Compound	Symmetry	System	Theory	Remark	Result	experiment
Pd6SnTe2	P-62m	(10-10) surface, 19.3 Å film	r2SCAN	-	vacuum work function 4.56 eV	-
SrNiAs2	Cmcm	-	vdW-DF	doubtful: it includes the strain energy of another functional's geometry	formation energy per atom -0.67 eV/atom	-
FeIr2Rh	I4/mmm	(100) surface, 5.7 Å film	PBEsol	-	DOS near E_F (about ±0.2 eV) 1.442 states/eV per atom; near-E_F spin polarization -7.29 %; largest on-site spin moment 2.935 μ_B	-
Fe2Pt5Pd5	C2/m	Cu substituting for Pd (next to 2 Fe, 4 Pd and 6 Pt), 1 in 15	r2SCAN	-	DOS near E_F (about ±0.4 eV) 0.758 states/eV per atom; near-E_F spin polarization -17.23 %; M_tot per cell 29.95 μ_B; largest on-site spin moment 3.560 μ_B	-
BaTaSe3	P63/mmc	(10-10) surface, 18.4 Å film	r2SCAN	-	DOS near E_F (about ±0.2 eV) 0.313 states/eV per atom	-
NbCo2Cu	Fm-3m	Ag on the Cu site, 1 out of 8	vdW-DF-cx	doubtful: it includes the strain energy of another functional's geometry	energy of substitution 0.88 eV	-
Ba2Pd6SiP	R-3m	neutral Ba vacancy, 30-atom cell, from the pure elements	PET-MAD-S 1.6 (machine-learned potential)	-	formation energy 3.88 eV	-
HgZn2SeTe2	P3m1	-	r2SCAN0	-	calculated width of the largest electronic gap close to E_F 1.337 eV; calculated HOMO-LUMO energy gap ΔE_HL 1.337 eV	-
Pb3Sn2Se2Te3	R3m	-	r2SCAN	-	formation energy per atom -0.47 eV/atom	-
Y2Pt4Ga3Si	P-4m2	As on the Si site, 1 out of 4	PET-OMat-S (machine-learned potential)	-	energy of substitution 0.59 eV	-
YAlC	Cmcm	Zn on the Al site, 1 out of 12	r2SCAN+SOC	-	DOS near E_F (about ±0.4 eV) 0.127 states/eV per atom	-
GeBi4Te7	P-3m1	Cl on the Te site (site 2 of 4), 1 out of 21	r2SCAN+rVV10	-	calculated width of the largest electronic gap close to E_F 0.663 eV; calculated HOMO-LUMO energy gap ΔE_HL 0.000 eV	undoped GeBi4Te7 (P-3m1): band gap 0.21 eV (electrical resistivity)
Ti5Pt3	P-4m2	Au on the Pt site (12-fold site), 1 out of 12	r2SCAN+rVV10	-	DOS near E_F (about ±0.4 eV) 0.787 states/eV per atom	-
hcp cobalt metal	P63/mmc	-	vdW-DF2	-	DOS near E_F (about ±0.4 eV) 1.137 states/eV per atom; near-E_F spin polarization -31.07 %; largest on-site spin moment 1.542 μ_B	ordered moment 1.71 μB (powder, for Co)
(101) Hf5NbFe4 surface	P4/mmm	12.2 Å thin film	PBEsol	doubtful	DOS near E_F (about ±0.2 eV) 0.856 states/eV per atom	-
HfTa2Pt2S10	P-1	neutral Pt interstitial, 30 atoms per supercell	r2SCAN+D3(BJ)+SOC	-	DOS near E_F (about ±0.4 eV) 0.298 states/eV per atom	-
In3Al2N3As2	Cm	neutral Al vacancy (3-fold site), 30-atom cell, from the pure elements	HSE06	doubtful: it includes the strain energy of another functional's geometry	formation energy 4.97 eV	-
Hf3RhCu2Al3	P31m	neutral Rh-on-Al antisite, 54-atom cell	r2SCAN+SOC	-	DOS near E_F (about ±0.4 eV) 0.604 states/eV per atom	-
Cr4Ni	Fmmm	-	PBEsol	-	atomic volume 11.0 Å³/atom	-
(010) ScZr7 surface	Immm	9.8 Å thin film	PBEsol	-	DOS near E_F (about ±0.2 eV) 1.316 states/eV per atom	-
In2S2Se	-	neutral S vacancy defect in a sheet, 35 atoms per supercell, pure elements as reference	HSE06	doubtful: it includes the strain energy of another functional's geometry	formation energy 2.01 eV	-
YSc2AlN4	Cmmm	P on the N site (next to 1 Al, 4 Sc and 1 Y), 1 out of 16	HSE06	doubtful: it includes the strain energy of another functional's geometry	energy of substitution 3.28 eV	-
(010) manganese tetraboride surface	Pnnm	8.0 Å thin film	LDA	-	vacuum work function 6.11 eV	-
chromium tetraboride	Immm	N on the B site, 1 out of 24	r2SCAN	-	DOS near E_F (about ±0.4 eV) 0.127 states/eV per atom	-
Co2ZrSi2	I4/mmm	In on the Co site, 1 out of 10	rMS-RPBEl	-	DOS near E_F (about ±0.4 eV) 0.554 states/eV per atom	-
TaNb3Co6Cu2	Cm	neutral antisite Cu on the Nb sublattice (next to 10 Co, 2 Cu, 3 Nb and 1 Ta), 36 atoms per supercell, pure elements as reference	HSE06	doubtful: it includes the strain energy of another functional's geometry	formation energy 0.39 eV	-
Ga2AlN2As	Pm	neutral N vacancy (site 1 of 4), 24-atom cell	mBEEF	-	DOS near E_F (about ±0.4 eV) 0.162 states/eV per atom	-
Pt4S3Se3Te2	P1	Ga substituting for Pt (next to 5 S and 1 Se), 1 in 8	PET-OMat-S (machine-learned potential)	doubtful: it includes the strain energy of another functional's geometry	energy of substitution -0.31 eV	-
(110) Sc3NiZn2 surface	P4/mmm	6.8 Å thin film	BEEF-vdW	-	vacuum work function 3.84 eV	-
MnCo2Bi3S6	C2/m	-	r2SCAN	doubtful	ω_max(Γ) of the simulation cell 342.3 cm⁻¹; ΔH_mix relative to MnBiS2 (R-3m) and CoBiS2 (R-3m) 21.24 meV per atom	-
Ta5Nb6Pd	Immm	-	SG4	-	DOS near E_F (about ±0.4 eV) 1.039 states/eV per atom	-
Sc2IrCuAl4	Pm	-	rMS-RPBEl	-	DOS near E_F (about ±0.4 eV) 0.418 states/eV per atom	-